SiO2 (C2221): calculated and measured properties

### Density
| source | value | notes |
|---|---|---|
| LDA | 2.256 g/cm³ | calculated |
| r²SCAN | 2.23 g/cm³ | calculated |
| r2SCAN0 | 2.23 g/cm³ | calculated |
| expt. | 2.26 g/cm³ | α-tridymite |

### Volume
| source | value | notes |
|---|---|---|
| r²SCAN | 14.91 Å³/atom | calculated |
| PBE | 15.72 Å³/atom | calculated |
| Vashishta (force field) | 14.37 Å³/atom | calculated |
| LAK | 14.59 Å³/atom | calculated |
| LDA | 14.6 Å³/atom | calculated |
| PET-OMat-S (machine-learned potential) | 15.62 Å³/atom | calculated |
| non-SCC DFTB (tight binding) | 13.91 Å³/atom | calculated |
| Tersoff (force field) | 15.7 Å³/atom | calculated |
| optB88-vdW | 14.25 Å³/atom | calculated |
| SCAN+rVV10 | 14.36 Å³/atom | calculated |
| PET-OMAD-S (machine-learned potential) | 15.34 Å³/atom | calculated |
| PET-MAD-S 1.6 (machine-learned potential) | 14.83 Å³/atom | calculated |
| r2SCAN+D3(BJ) | 14.36 Å³/atom | calculated |
| PBEsol | 15.3 Å³/atom | calculated |
| expt. | 15.08 Å³/atom | diffraction |